DFT results

Within PBE, a two-dimensional crystal of TiSnW2S4Se4 is found to have a workfunction of 5.61 eV. Within PBEsol, the (010) surface plane of MgCd2HgSe4 in Cm (4.3 Å thin film) is found to have a ⟨dNN⟩ of 2.545 Å, a film thickness measured between the outermost atomic centers of 2.707 Å and a minimum atomic pair distance r_min of 2.510 Å. Within LDA, Zn2SSe in R3m is found to have a computed electronic band gap of 1.59 eV. Within PET-OMat-S (machine-learned potential), Au3Bi in Pmmn is found to have an atomic volume of 21.4 Å³ per atom. Nb2O5 in Pmmn was studied in PBEsol, where its computed electronic band gap equals 2.13 eV. When Nb2O5 (phase not stated) is measured, the band gap is 3.49 eV. A two-dimensional crystal of 2H-TaS2 (2 ML) was studied in PBE+D3(BJ), where its ⟨dNN⟩ equals 2.469 Å, its thickness excluding van der Waals radii equals 9.171 Å and its average layer spacing d_avg equals 6.033 Å. W12TaMo in P-1 was studied in PBE, where its electronic DOS in a window of about ±0.4 eV centered on the Fermi energy equals 0.435 states/eV per atom. Within optB88-vdW, Pt2GeSi in P21/m (remark: doubtful: it includes the strain energy of another functional's geometry) is found to have an E_f of -0.46 eV per atom. rock-salt InAs in Fm-3m was studied in PET-MAD-S 1.6 (machine-learned potential), where its atomic volume equals 23.0 Å³ per atom. In the lab, InAs (F-43m) shows a volume of 27.79 Å³/atom (diffraction). Within r²SCAN+D3(BJ)-ATM, the point defect As_i^{0} in Ga10AlInP10As2 in P1 (24-atom supercell, referenced to the pure elements) (remark: doubtful: it includes the strain energy of another functional's geometry) is found to have a formation energy of 3.17 eV. The (110) surface plane of HfNbC2 in P4/mmm (4.5 Å thin film) was studied in PBEsol, where its workfunction equals 3.29 eV. Within PBEsol, Pb2STe in R-3m is found to have a computed electronic band gap of 0.41 eV. Ta3Nb3W2 in Pmmm was studied in LDA, where its atomic volume equals 16.7 Å³ per atom. Within PBE, the (0001) surface of ilmenite NiTiO3 in R-3 (4.6 Å film) is found to have a surface energy of 1.70 J m⁻². Within PBE, a sheet of GeBi2Te4 (under +1% of biaxial strain in its plane) (remark: doubtful) is found to have an ionization energy of 5.22 eV. CaMgMn3O8 in Cm was studied in revPBE, where its computed electronic band gap equals 1.03 eV.